First-principles data

Within r2SCAN meta-GGA, the (0001) surface of Cu2HfP2 (P-3m1) (6.1 Å film) (remark: doubtful) is found to have a work function φ of 4.12 eV. C substituting for N (next to 2 B) in a sheet of AlBN2 (1 in 16) was studied in PBE+D4, where its electron affinity χ equals 4.11 eV. The (010) surface of monoclinic HfO2 (P21/c) (5.2 Å film) was studied in DFT (PBE), where its ionization energy equals 3.85 eV. Within PBE+D3(BJ), a two-dimensional structure of Mo2W2S5Se3 (Cm) (1L) is found to have a cleaving energy of 0.55 J/m2. Within SevenNet-0 (machine-learned potential), a neutral Hf monovacancy in hafnium(IV) silicate (F-43m) (relative to the pure elements, supercell of 24 atoms) is found to have a defect formation enthalpy ΔH_f of 18.18 eV. Within r2SCAN+D3(BJ), a two-dimensional structure of MoTa2O8 (remark: doubtful) is found to have a hole effective mass m_h* harmonically averaged over directions of 4.870 mₑ. Within r2SCAN meta-GGA, a neutral N monovacancy (site 1 of 3) in TiZrHfN3 (Imm2) (relative to the pure elements, supercell of 30 atoms) is found to have a defect formation enthalpy ΔH_f of 3.36 eV. Within DFT (PBEsol), Al7CuLa2 (P4mm) is found to have a mean density of states in a window of roughly ±0.4 eV centred on E_F of 0.382 states/eV per atom. Within DFT (PBE), InBAl8As6Sb4 (Pm) (remark: doubtful: it includes the strain energy of another functional's geometry) is found to have an E_f of -0.18 eV atom⁻¹. Within PBE+D3(BJ), Sn5MgO6 (Cm) is found to have a calculated VBM–CBM gap of 0.76 eV. The (100) surface of FeB-type titanium monosilicide (film thickness 6.4 Å) was studied in DFT-LDA, where its mean density of states in a window of roughly ±0.2 eV centred on E_F equals 0.574 states/eV per atom. The (11-20) surface of BaCd2SbBi (P3m1) (9.9 Å film) was studied in DFT (PBE), where its surface energy γ equals 0.35 J/m2. A two-dimensional structure of H2CdO2 (P-3m1) (1L) was studied in PBE+D3(BJ), where its electron affinity χ equals 2.20 eV. The (001) surface of lacunar spinel Ta4GaSe8 (film thickness 10.3 Å) was studied in DFT (PBEsol), where its mean density of states in a window of roughly ±0.2 eV centred on E_F equals 0.355 states/eV per atom. A neutral Se self-interstitial in SnTaZrSe6 (P3m1) (relative to the pure elements, supercell of 36 atoms) was studied in MACE-MPA-0 (machine-learned potential) (remark: doubtful: it includes the strain energy of another functional's geometry), where its defect formation enthalpy ΔH_f equals 1.93 eV. wurtzite GaN (P63mc) was studied in MACE-MPA-0 (machine-learned potential), where its shear modulus (VRH average) equals 102.0 GPa, its Young's modulus (Voigt–Reuss–Hill average) equals 251.1 GPa, its c11 equals 309.8 GPa, its c12 equals 102.9 GPa, its c13 equals 56.24 GPa and its c33 equals 346.5 GPa. In experiments on it, the shear modulus is 120 GPa (isotropic average), the Young's modulus is 287 GPa (wurtzite), the C11 is 377 GPa (wurtzite, single crystal, 300 K, ultrasound resonance), the C12 is 145 GPa (single crystal, 300 K), the C13 is 106 GPa (wurtzite, single crystal, bulk) and the C33 is 379 GPa (wurtzite). The (010) surface of PbMgS2 (Pmmn) (film thickness 17.1 Å) was studied in r2SCAN meta-GGA, where its surface energy γ equals 0.15 J/m2. A neutral Te monovacancy (next to 3 Bi and 3 Sn) in BiSnSbTe4 (R3m) (relative to the pure elements, supercell of 28 atoms) was studied in vdW-DF-C09 (remark: doubtful: it includes the strain energy of another functional's geometry), where its defect formation enthalpy ΔH_f equals 2.13 eV. CdPb3SeTe3 (Pmmm) was studied in DFT (PBEsol), where its cell volume per atom equals 30.3 Å³/atom. ordered GaS0.25Se0.75 (Cm) was studied in PBE+D3(BJ), where its m_e* equals 0.14 mₑ. A neutral Hf monovacancy (site 2 of 2) in ordered Hf0.75Zr0.25Se2 (P-3m1) (36-site supercell) was studied in PBE+D3(BJ), where its mean radial displacement of the defect's first coordination shell (positive outward) equals -0.134 Å and its max. displacement of host atoms equals 0.140 Å. Sc2SiGeO7 (Cm) was studied in revPBE, where its m_e* equals 2.55 mₑ. Within rev-vdW-DF2, a Sn substitutional on Pb in tetragonal plumbous oxide (on 1 of 16 sublattice sites) is found to have a cell parameter a of 4.019 Å, an average distance from the dopant site to its 4 nearest neighbors of 2.216 Å and a volumetric strain based on volume per atom of -0.841 %. Within DFT (PBEsol), Al2InGa3As6 (P31m) is found to have a cell volume per atom of 23.5 Å³/atom.